With r2SCAN, we obtain for Mn<sub>3</sub>Cr<sub>5</sub>Fe<sub>3</sub>Si<sub>5</sub> (R3m, rhombohedral) (remark: doubtful) an average volume per atom of 12.1 A^3/atom.
Calculations on La<sub>2</sub>CoIn<sub>8</sub> (P4/mmm, tetragonal) with r2SCAN yield an average volume per atom of 24.8 A^3/atom.
With SevenNet-0 (machine-learned potential), we obtain for In6AlSb7 (R3m) (+0.75% uniaxial strain along [1-100]) an average volume per atom of 35.6 A^3/atom.
Calculations on C<sub>14</sub>Cl<sub>8</sub>S<sub>2</sub> (P2<sub>1</sub>/c, monoclinic) with HSE06+D3 yield an average volume per atom of 18.4 A^3/atom.
Calculations on In<sub>5</sub>N<sub>2</sub>P<sub>2</sub>Sb (R3m, rhombohedral) (at p = 4 GPa) with PBEsol yield an average volume per atom of 21.5 A^3/atom.
With PBEsol, we obtain for Fe<sub>4</sub>ZnGa<sub>3</sub> (R-3m, rhombohedral) (under uniaxial strain of -0.8% in the [1-100] direction) an average volume per atom of 11.6 A^3/atom.
Calculations on Ga<sub>5</sub>As<sub>2</sub>Sb<sub>3</sub> (R3m, rhombohedral) with r2SCAN yield an average volume per atom of 26.4 A^3/atom.
With vdW-DF-cx+U, we obtain for CdZnTe<sub>2</sub> (R3m, rhombohedral) ((0001) in-plane biaxial strain of -2%) an average volume per atom of 30.3 A^3/atom.
With r2SCAN, we obtain for HfTi<sub>5</sub>Sn<sub>4</sub> (P4/m, tetragonal) ((001) in-plane biaxial strain of -0.75%) an average volume per atom of 19.7 A^3/atom.
Calculations on Cr<sub>4</sub>HfSe<sub>8</sub> (P-3m1, trigonal) with SevenNet-l3i5 (machine-learned potential) yield an average volume per atom of 21.3 A^3/atom.
Calculations on HfZn3AlGa2 (C2/c) with PBEsol yield an average volume per atom of 17.5 A^3/atom.
With r2SCAN, we obtain for Li<sub>2</sub>InAlSSe<sub>3</sub> (P1, triclinic) an average volume per atom of 23.7 A^3/atom.
With PET-MAD-S 1.6 (machine-learned potential), we obtain for Pb<sub>2</sub>HfSe<sub>4</sub> (I4/mmm, tetragonal) an average volume per atom of 29.0 A^3/atom.
With PBEsol, we obtain for Ga4N2PAs (Cm) an average volume per atom of 16.1 A^3/atom.
With PET-OMat-S (machine-learned potential), we obtain for Ge7Se6Te (C2/m) an average volume per atom of 23.4 A^3/atom.
With PBEsol, we obtain for Au3Sn (Pmmn) an average volume per atom of 18.5 A^3/atom.
With r2SCAN, we obtain for PbCdSSe (R-3m) an average volume per atom of 24.6 A^3/atom.
With r2SCAN, we obtain for HfAu<sub>4</sub>Zn (F-43m, cubic) an average volume per atom of 18.8 A^3/atom.
With SevenNet-0 (machine-learned potential), we obtain for SrSbVO<sub>5</sub> (P-1, triclinic) ((100) in-plane biaxial strain of -2%) an average volume per atom of 15.9 A^3/atom.
Calculations on CoPtNiSi3 (Pmm2) with r2SCAN yield an average volume per atom of 13.5 A^3/atom.
With r2SCAN, we obtain for chalcopyrite copper gallium disulfide an average volume per atom of 18.8 A^3/atom. When it is measured, the volume is 18.75 Å³/atom (diffraction).
Calculations on calcium hydride fluoride (Pmmn, orthorhombic) with HSE06 yield an average volume per atom of 13.6 A^3/atom.
With PET-MAD-S 1.6 (machine-learned potential), we obtain for AgBi<sub>2</sub>F<sub>8</sub> (C2/m, monoclinic) (at p = 5 GPa) an average volume per atom of 12.4 A^3/atom.
Calculations on CaMgGe (P-62m, hexagonal) (under uniaxial strain of +1.6% in the [0001] direction) with r2SCAN yield an average volume per atom of 23.2 A^3/atom.
With PBEsol, we obtain for MgHgTe<sub>2</sub> (Pmn2<sub>1</sub>, orthorhombic) an average volume per atom of 33.9 A^3/atom.
With PBEsol, we obtain for TaV<sub>2</sub>Rh<sub>3</sub>Ni<sub>6</sub> (C2/m, monoclinic) an average volume per atom of 12.0 A^3/atom.
Calculations on CsHg (Pm-3m, cubic) with PBEsol yield an average volume per atom of 42.9 A^3/atom.
Calculations on Fe<sub>4</sub>IrPd<sub>3</sub> (P4/mmm, tetragonal) with PBEsol yield an average volume per atom of 13.0 A^3/atom.
With PBEsol, we obtain for Mo2Mn (I4/mmm) (remark: not the ground state) an average volume per atom of 13.9 A^3/atom.
Calculations on Co<sub>8</sub>Sn (I4/mmm, tetragonal) (magnetic ordering: ferromagnetic) with r2SCAN yield an average volume per atom of 11.8 A^3/atom.
With r2SCAN, we obtain for V<sub>11</sub>Fe (Immm, orthorhombic) an average volume per atom of 12.9 A^3/atom.
Calculations on CaCuBi (Pnma, orthorhombic) with r2SCAN (remark: doubtful: it relaxed to a cell whose proportions differ from the given one's by over 8%) yield an average volume per atom of 24.9 A^3/atom.